Simulation summary

Within MACE-MPA-0 (machine-learned potential), Sn2Pb3Ge5 [No. 119] is found to have a Voigt–Reuss–Hill shear modulus of 13.69 GPa, a Hill-averaged Young's modulus of 36.38 GPa, a stiffness matrix element C11 of 57.50 GPa, a stiffness matrix element C12 of 19.66 GPa, a stiffness matrix element C13 of 29.20 GPa and a stiffness matrix element C33 of 47.48 GPa.

Experiment gives unstrained SiO2 (C2221) a volume of 15.08 Å³/atom (diffraction). orthorhombic tridymite (SiO2) [No. 20] (uniaxial [010] strain of +4.5%) was studied in Tersoff (force field), where its average volume per atom equals 16 A^3/atom.

Within rev-vdW-DF2, PbSiC2 [No. 164] is found to have an average volume per atom of 15 A^3/atom.

Within PBE, CsKSn2Cl6 [No. 123] (remark: doubtful: it includes the strain energy of another functional's geometry) is found to have an E_f of -1.4 eV per atom.

Measurements on CaF2 (Fm-3m) find a smallest direct gap of 12.1 eV (far-UV reflectance). CaF2 [No. 225] was studied in GW (G0W0@PBE), where its calculated min. direct gap equals 10.64 eV.

Within r2SCAN, a sheet of NbWS4 (isotropic in-plane strain of +1.6%) is found to have a N(E) within ~0.2 eV of EF of 0.370 states/eV per atom, an elastic strain energy of 8.338 meV/atom and an average in-plane stress (tensile positive) of 2.558 N/m.

Within LDA, K2As2SnS6 [No. 147] (remark: doubtful: it includes the strain energy of another functional's geometry) is found to have an E_f of -0.7 eV per atom.

Within PBEsol, WC-type NbN (uniaxial [1-100] strain of +3%) is found to have a lowest zone-center optical phonon frequency (negative if imaginary) of 509.7 cm⁻¹.

ordered Ge0.5Si0.5O2 [No. 14] (constrained to the SnSiO4 lattice) was studied in LAK, where its calculated min. direct gap equals 1.157 eV.

Within PBE, In2Ga3As5 [R3m] is found to have an average volume per atom of 26 A^3/atom.

Cd2HgS2Se [No. 44] was studied in PBE (remark: doubtful: the gap is so narrow that the bands may be inverted), where its hole effective mass mh* harmonically averaged over directions equals 0.085 m_e.

Within mBJ, GeSi2O6 [C2] is found to have a calculated band gap of 7.4 eV.

Ru2PtCoAl [No. 107] was studied in PBE (remark: doubtful: it relaxed to a cell whose proportions differ from the given one's by over 8%), where its magnetization M equals 0.4 Bohr magnetons per atom.

Within PBE+D3(BJ), ordered Al0.5Ga0.5N [No. 123] (+1% [110] uniaxial strain, lateral dimensions fixed) is found to have an elastic strain energy of 1.064 meV/atom and a σ (uniaxial, tension positive) of 3.758 GPa.

Fe5Pt3Ni4 [No. 6] (+1.2% (001) biaxial strain) was studied in PBEsol, where its N(E) within ~0.4 eV of EF equals 0.994 states/eV per atom, its spin polarisation in the vicinity of the Fermi level equals -38.03 %, its highest spin magnetic moment among all atomic sites equals 2.847 Bohr magnetons, its elastic strain energy equals 4.172 meV/atom and its average in-plane stress (σxx + σyy)/2 (tensile > 0) equals 4.504 GPa.

Within EAM (force field), Fe3CoNi2 [C2/m] (remark: without LO-TO splitting) is found to have a highest Γ-point phonon frequency of 297 cm⁻¹.

Within PBEsol, CdZnO2 [P-4m2] (-0.75% uniaxial strain along [100]) is found to have a lowest zone-center optical phonon frequency (negative if imaginary) of 91.33 cm⁻¹.

PtPdRu2Si4 [No. 6] was studied in MACE-MPA-0 (machine-learned potential), where its lowest zone-center optical phonon frequency (negative if imaginary) equals 87.08 cm⁻¹.

Within PBEsol, SrVAs2 [No. 14] is found to have a magnetization M of 0.2 Bohr magnetons per atom.

As measured, unstrained ThGa (Pnma) has a volume of 25.58 Å³/atom (diffraction). Within r2SCAN, ThGa [Pnma] (+1.5% uniaxial strain along [001]) is found to have an average volume per atom of 26 A^3/atom.

Within PBEsol, AlZnInO4 [No. 160] is found to have a calculated density of 5.751 g cm⁻³, an average nearest-neighbour interatomic distance of 1.946 Å, a unit cell dimension a of 3.254 Å, a lattice constant c of 25.62 Å and an average distance from the Al site to its 5 nearest neighbors of 1.881 Å.

Within PBEsol, a sheet of ordered ZnS0.5Se0.5 is found to have a lowest zone-center optical phonon frequency (negative if imaginary) of 53.34 cm⁻¹.

Within PBEsol, a sheet of MnGaAlSe4 (remark: doubtful) is found to have a vacuum work function of 3.9 eV.

Within PBEsol, In4Al2As3Sb3 [No. 156] is found to have an E_f of -0.1 eV per atom.

Within r2SCAN, a sheet of WSSe (uniaxial strain εxx = -0.75%, x ∥ shortest lattice vector) is found to have a calculated band gap of 2.0 eV.

Within PBE, In8P6AsSb [Cm] (+3.38% shear strain between [001] and [010]) is found to have an average nearest-neighbour interatomic distance of 2.598 Å, a shortest center-to-vertex distance in the In coordination polyhedron of 2.551 Å and a longest In bond length in the first coordination shell of 2.814 Å.

Experimentally, Ti2Ga (P63/mmc) at ambient pressure has a volume of 16.15 Å³/atom (diffraction). Ti2Ga [No. 194] (pressure: 5 GPa) was studied in PBEsol, where its average volume per atom equals 15 A^3/atom.

Cs2Au2Br5Cl [No. 42] (-1.5% (001) biaxial strain) was studied in HSE06@PBE, where its calculated band gap equals 1.1 eV.

InHgO [No. 67] was studied in MS2 (remark: doubtful: it includes the strain energy of another functional's geometry), where its E_f equals -0.2 eV per atom.

MgCu2-type ScAl2 (+4.5% (001) biaxial strain) was studied in r2SCAN, where its average volume per atom equals 19 A^3/atom.

ordered RuGe0.75Si0.25 [No. 146] (-1.5% (0001) biaxial strain) was studied in SevenNet-0+D3(BJ) (machine-learned potential), where its elastic strain energy equals 4.475 meV/atom and its average in-plane stress (σxx + σyy)/2 (tensile > 0) equals -3.611 GPa.

Ru4Pt [No. 139] was studied in WC, where its average volume per atom equals 14 A^3/atom.